DFT-PBE gives trigonal ordered Sc0.5Ga0.5N (space group P3m1, no. 156) an isotropic shear modulus μ (Hill approximation) of 58.45 GPa, a Hill Young's modulus EH of 154.7 GPa, a stiffness matrix element C11 of 242.9 GPa, a stiffness matrix element C12 of 106.5 GPa and a stiffness matrix element C13 of 105.6 GPa.

DFT-PBEsol predicts that orthorhombic ordered Sn0.25Si0.75C (space group Amm2, no. 38) (+0.8% uniaxial strain along [100]) has an electron effective mass of 0.29 m_0.

DFT-PBE predicts that monoclinic FeCoGeSi (space group P21, no. 4) (+1% biaxial strain in the (001) plane) has a magnetic moment per atom of 0.3 μB per atom.

HSE06@PBE gives tetragonal ordered NaCl0.5Br0.5 (space group P4/mmm, no. 123) a calculated band gap Eg of 4.1 eV.

PBE+D3(BJ) gives WMoS4 (space group R3m) (+2.4% biaxial strain in the (0001) plane) a calculated band gap Eg of 0.4 eV. Measurements on Mo0.5W0.5S2 (R3m) find an optical gap of 1.87 eV (nanostructure, 1 layer, 295 K, reflectance contrast).

MACE-MPA-0 (machine-learned potential) gives orthorhombic Fe-Co-Ni compound Fe3Co2Ni7 (space group Pmmm, no. 47) a ΔEf of -0.1 eV per atom.

DFT (LDA) predicts that monoclinic Ag-Cu-Al compound Ag3Cu3Al2 (space group Pm, no. 6) (on the lattice of Ag3Cu3Sn2) has a mean nearest-neighbor separation of 2.669 Å and an average distance from the Al site to its 12 nearest neighbors of 2.797 Å.

mBJ predicts that trigonal AlSbO4 (space group P3121, no. 152) has a calculated band gap Eg of 4.8 eV.

HSEsol gives wurtzite BN a calculated band gap Eg of 6.4 eV. In experiments on BN (hexagonal, P63/mmc), the band gap is 6.0 eV.

DFT-PBEsol predicts that orthorhombic AuTe2I (space group Pmma, no. 51) (-1% biaxial strain in the (001) plane) has a longest I–X distance (X = first-shell neighbor) of 4.039 Å and an out-of-plane strain ε⊥ for the (001) orientation of 1.090 %.

DFT-PBE gives trigonal yttrium gallium aluminum nitride Y6GaAlN8 (space group P3m1, no. 156) (remark: doubtful: it includes the strain energy of another functional's geometry) a ΔEf of -1.3 eV per atom.

DFT-PBE predicts that orthorhombic ordered Sn0.5Ge0.5O2 (space group Imm2, no. 44) has a ΔEf of -1.6 eV per atom.

r2SCAN+rVV10 predicts that orthorhombic lanthanum chromium oxide LaCrO3 (space group Pnma, no. 62) (spins alternating (110) planes) has a maximum local spin moment of 2.344 Bohr magnetons. In experiments on LaCrO3 (Pnma), the ordered moment is 2.8 μB (powder, for Cr, neutron diffraction).

DFT-PBE predicts that rhombohedral bismuth indium gallium oxide BiIn2GaO6 (space group R3, no. 146) has a direction-averaged hole mass mh (harmonic mean) of 2.720 m_0.

HSE06@PBE gives monoclinic strontium gallium arsenide SrGa2As2 (space group P21/c, no. 14) (-2% biaxial strain in the (001) plane) (remark: doubtful: the k-points may have missed a band edge, or a crossing of bands) a calculated band gap Eg of 1.6 eV.

PBE+rVV10L predicts that trigonal WMoSe3Te (space group P3m1, no. 156) (remark: doubtful: it includes the strain energy of another functional's geometry) has a ΔEf of -0.5 eV per atom.